DFT results

| Compound | Symmetry | System | Functional | Result | lab value |
|---|---|---|---|---|---|
| BaPtCuGa5 | Imm2 | - | r2SCAN meta-GGA | bare Drude plasma energy 4.81 eV; minimum principal-axis bare plasma energy ħω_p,min 4.06 eV; lowest plasmon frequency 12.70 eV; localized surface plasmon resonance quality factor −ε_1/ε_2 at 633 nm 0.37; total solar absorptance of an opaque surface 34 %; fraction of daylight transmitted by a 10-nm-thick film 21 % | - |
| YNiGa2Al4 | P4/mmm | - | r2SCAN meta-GGA | 4d orbital population per Y atom (occupied states) 2.1; centre of gravity of the occupied Y 4d states with respect to the Fermi energy -2.73 eV; 3d orbital population per Ni atom (occupied states) 8.9; centre of gravity of the occupied Ni 3d states with respect to the Fermi energy -2.75 eV; 4s orbital population per Ga atom (occupied states) 1.0; centre of gravity of the occupied Ga 4s states with respect to the Fermi energy -7.60 eV | - |
| Co3YGe2 | No. 191 | - | r2SCAN meta-GGA | G-modulus 107 GPa; Young modulus 264 GPa; Poisson ratio 0.23; theoretical density 7.96 g cm⁻³; bulk modulus 164 GPa; universal anisotropic index 0.05 | - |
| WK3O3F3 | No. 146 | - | r2SCAN meta-GGA | formation enthalpy -2.8 eV atom⁻¹ | - |
| BiSc4AsTe2 | No. 10 | - | r2SCAN meta-GGA | abs(C_Q) for As 5.81 MHz; highest As NQR frequency 2.92 MHz | - |
| Mn4TiS8 | R-3m | - | r2SCAN meta-GGA | Bader partial charge averaged over Mn sites 1.33 e; Bader partial charge averaged over Ti sites 1.81 e; Bader partial charge averaged over S sites -0.89 e | - |
| CrCeSrBaO6 | No. 1 | - | r²SCAN+U shifted to the HSE06 gap | zero-frequency electronic refractive index 2.20; high-frequency dielectric constant 4.86; n at 589 nm 2.30; Δn(λ → ∞) 0.078; optical anisotropy Δn (589 nm) 0.114; optical absorption edge at 1 μm⁻¹ (direct transitions only) 3.00 eV | - |
| Sn2ZnIrSr | No. 129 | 119Sn Mössbauer spectrum | r2SCAN meta-GGA | mean isomer shift δ with respect to CaSnO3 or SnO2 1.73 mm/s | - |
| ZnIr3Sr3 | No. 63 | - | r2SCAN meta-GGA | spontaneous magnetization 0.013 T; Fermi-level spin polarization 16 % | - |
| Mg5LaCa2 | No. 139 | - | r2SCAN meta-GGA | G-modulus 17.3 GPa; Young modulus 43.9 GPa; Poisson ratio 0.26; theoretical density 2.45 g cm⁻³; bulk modulus 31.1 GPa; universal anisotropic index 2.0 | - |
| ReNCl4 | I4 | - | r²SCAN+rVV10 | Bader partial charge averaged over Re sites 2.28 e; Bader partial charge averaged over N sites -0.77 e; Bader partial charge averaged over Cl sites -0.38 e | - |
| Bi2NaSbO6 | No. 146 | - | r2SCAN meta-GGA | shortest Sb–O bond length 1.97 Å; shortest Na–O bond length 2.25 Å; shortest Bi–O bond length 2.27 Å | - |
| AgRbTe | No. 51 | - | r²SCAN+rVV10 | volume per atom 36 Å3/atom | - |
| Zn4AgPd3 | No. 47 | - | r2SCAN meta-GGA | 4d orbital population per Pd atom (occupied states) 9.6; centre of gravity of the occupied Pd 4d states with respect to the Fermi energy -3.29 eV; 4d orbital population per Ag atom (occupied states) 9.9; centre of gravity of the occupied Ag 4d states with respect to the Fermi energy -5.62 eV; 3d orbital population per Zn atom (occupied states) 10; centre of gravity of the occupied Zn 3d states with respect to the Fermi energy -7.57 eV | - |
| AgSb2F11 | No. 140 | - | r2SCAN meta-GGA | G-modulus 7.2 GPa; Young modulus 19.9 GPa; Poisson ratio 0.39; theoretical density 4.25 g cm⁻³; bulk modulus 29.1 GPa; universal anisotropic index 16 | - |
| Cs8OCl3F3 | No. 166 | - | HSE06 hybrid DFT | calculated smallest direct band-gap energy E_g,dir 3.05 eV; calculated fundamental gap including spin–orbit effects 2.99 eV | - |
| GaAg3Ca4 | No. 123 | - | r2SCAN meta-GGA | reflectance dip wavelength 440 nm; dip reflectivity R_dip 45 % | - |
| ScAs | No. 194 | - | HSE06 hybrid DFT | calculated E_gap 0.0 eV | ScAs (Fm-3m): band gap = 0 eV (metallic, no gap) |
| C14H10CdN6S2 | No. 2 | - | r²SCAN+rVV10 | main component V_zz of the EFG tensor at Cd 9.42 ×10²¹ V/m²; η_Q(Cd) 0.30; main component V_zz of the EFG tensor at S 21.6 ×10²¹ V/m²; η_Q(S) 0.22; abs(C_Q) for S 36.2 MHz; highest S NQR frequency 18.2 MHz | - |
| Nb2PdGa3 | P63/mmc | - | r2SCAN meta-GGA | 4p orbital population per Ga atom (occupied states) 2.3; centre of gravity of the occupied Ga 4p states with respect to the Fermi energy -4.03 eV | - |
| Sn3(AsO4)F3 | R3 | - | HSE06 hybrid DFT | calculated smallest direct band-gap energy E_g,dir 4.69 eV; calculated fundamental gap including spin–orbit effects 4.60 eV; calculated minimum direct band gap with spin-orbit coupling 4.63 eV | - |
| NiYBaO4 | No. 107 | - | r2SCAN meta-GGA | paramagnetic Curie temperature θ_p 694 K | - |
| FeMgCa3NaSi4O14 | No. 1 | - | r²SCAN+U | calculated smallest direct band-gap energy E_g,dir 3.45 eV | - |
| ZnIr4Y2Si3 | No. 115 | - | r2SCAN meta-GGA | ω_p 3.91 eV; root-mean-square Fermi velocity 3.90 ×10⁵ m/s; figure of merit ρ_0λ 14.0 ×10⁻¹⁶ Ω m²; smallest intraband plasma frequency 3.18 eV; max. plasma freq. 4.23 eV; product of bulk resistivity and mean free path (ρ_0λ) along the optimal axis 12.7 ×10⁻¹⁶ Ω m² | - |
| Ruddlesden-Popper Ru3Sr4O10 | No. 139 | - | r2SCAN meta-GGA | resistivity × MFP, worst axis 990 ×10⁻¹⁶ Ω m²; spin polarization of the current -86 % | - |
| C7H8ClNOZn | No. 19 | - | r²SCAN+rVV10 | electron DOS effective mass 3.5 m_e; effective DOS N_c (T = 300 K) 1.6e+20 cm^-3; splitting between the lowest and second-lowest conduction bands 0.00 eV; hole effective mass 21 m_e; density of states effective mass of holes 14 m_e; hole effective density of states (Nv) at 300 K 1.4e+21 cm^-3 | - |
| La2Rh5Ga2Sn | P4/mbm | - | r2SCAN meta-GGA | volume per atom 18 Å3/atom | - |
| TaLaON2 | No. 1 | - | r2SCAN meta-GGA | 2p orbital population per O atom (occupied states) 4.9; centroid of the occupied O 2p PDOS (E_VBM = 0) -3.50 eV; 2p orbital population per N atom (occupied states) 4.1; centroid of the occupied N 2p PDOS (E_VBM = 0) -2.30 eV | - |
| Rb2PbW3O12 | R-3m | - | r²SCAN + SOC | r2SCAN+SOC band gap 2.70 eV | - |
| GaIr2Fe4Si | No. 115 | - | r2SCAN meta-GGA | N(E_F) with SOC 0.51 per eV per atom | - |
| MoTaSe4 | No. 187 | - | r²SCAN+rVV10 | N(E_F) with SOC 0.29 per eV per atom | - |
| Ga2Zr | No. 74 | - | r2SCAN meta-GGA | interband imaginary permittivity ε″ at 3 eV 19; interband imaginary permittivity ε″ at 5 eV 14 | - |